NaMgAs (space group P4/nmm) was studied in r2SCANh, where its volume equals 22.8 Å³/atom. In the lab, NaMgAs (P4/nmm) shows a volume of 23.18 Å³/atom (diffraction).

Within r2SCAN+U, rhombohedral K3NaVBr6 (potassium sodium vanadium bromide) (space group R-3m) is found to have a volume of 33.9 Å³/atom.